{"compound": "rock salt indium(II) selenide", "space_group": "Fm-3m, #225", "system": "under biaxial strain of +2.25% in the (001) plane", "method": "HSE06", "lowest zone-center optical phonon frequency (negative if imaginary) [cm⁻¹]": 51.25}
{"compound": "Co3 Ru1 Y2", "space_group": "R-3m, #166", "method": "LDA", "near-Fermi-level density of states (DOS, window half-width ≈ 0.2 eV) [states/eV per atom]": 1.353, "degree of spin polarisation around E_F [%]": -25.21, "largest atomic spin magnetic moment [μ_B]": 0.566}
{"compound": "Mo3 V2 Zr1", "space_group": "Cmmm, #65", "method": "optB86b-vdW", "near-Fermi-level density of states (DOS, window half-width ≈ 0.2 eV) [states/eV per atom]": 0.998}
{"compound": "Ca1 Si1 Sr1", "space_group": "F-43m, #216", "method": "r2SCAN", "CBM effective mass [m₀]": 0.53}
{"compound": "In1 Sb2 Sn1", "space_group": "Cmmm, #65", "system": "same cell size and shape as AuSnSb2", "method": "PET-MAD-S 1.6 (machine-learned potential)", "remark": "without LO-TO splitting", "maximum zone-center phonon frequency (no LO-TO splitting) [cm⁻¹]": 148}
{"compound": "Cu2 Ru1 Zr1", "space_group": "P4/mmm, #123", "method": "r2SCAN", "ΔE_f [eV atom⁻¹]": -0.24}
{"compound": "Al7 Ru1", "space_group": "P4/mmm, #123", "method": "PET-OMAD-S (machine-learned potential)", "remark": "without LO-TO splitting", "maximum zone-center phonon frequency (no LO-TO splitting) [cm⁻¹]": 352}
{"compound": "Au1 Cs1 O1", "space_group": "Cmcm, #63", "method": "PBEsol", "remark": "doubtful: two programs disagree under PBEsol", "n_avg (long-wavelength limit, mean over directions)": 1.972}
{"compound": "Fe3Ge", "space_group": "Fm-3m", "system": "+1.2% uniaxial strain along [111]", "method": "PBEsol+SOC", "near-Fermi-level density of states (DOS, window half-width ≈ 0.2 eV) [states/eV per atom]": 0.882, "largest atomic spin magnetic moment [μ_B]": 2.539, "maximum absolute site-resolved orbital moment m_orb [μ_B]": 0.051, "experiment": "unstrained Fe3Ge (Pm-3m): ordered moment 2.2 μB (for Fe, by magnetisation measurements)"}
{"compound": "K3HF2", "space_group": "Immm", "method": "HSE06", "remark": "doubtful: it includes the strain energy of another functional's geometry", "ΔE_f [eV atom⁻¹]": -1.94}
{"compound": "Cl2 Hg3 Te2", "space_group": "I213, #199", "method": "rSCAN", "average volume per atom [Å3/atom]": 30.2, "experiment": "volume 29.01 Å³/atom (diffraction)"}
{"compound": "ZrTa3B4", "space_group": "Pmm2", "method": "PBEsol", "remark": "without LO-TO splitting", "maximum zone-center phonon frequency (no LO-TO splitting) [cm⁻¹]": 660}
{"compound": "C2 Ti1 V2", "space_group": "R-3m, #166", "method": "HSE06", "average volume per atom [Å3/atom]": 10.3}
{"compound": "In2AlAs2Sb", "space_group": "I-4m2", "system": "at 6 GPa", "method": "r2SCAN+D3(BJ)", "average volume per atom [Å3/atom]": 25.8}
{"compound": "InHCl", "space_group": "I4/mmm", "system": "at 4 GPa", "method": "r2SCAN", "remark": "doubtful: two programs disagree under PBEsol; without LO-TO splitting", "maximum zone-center phonon frequency (no LO-TO splitting) [cm⁻¹]": 4324}
{"compound": "Cu6 Hf1 Ni4 Zr1", "space_group": "Immm, #71", "method": "PBEsol", "near-Fermi-level density of states (DOS, window half-width ≈ 0.4 eV) [states/eV per atom]": 0.583, "arithmetic mean of the Voigt and Reuss shear moduli [GPa]": 77.65, "modulus of elasticity (Hill average) [GPa]": 203.5, "highest phonon frequency at q = 0 for the cell used in the calculation [cm⁻¹]": 374.1, "mixing enthalpy with respect to P6/mmm ZrNi2Cu3 and P6/mmm HfNi2Cu3 [meV/atom]": 0.218, "Poisson's ratio (Hill)": 0.310}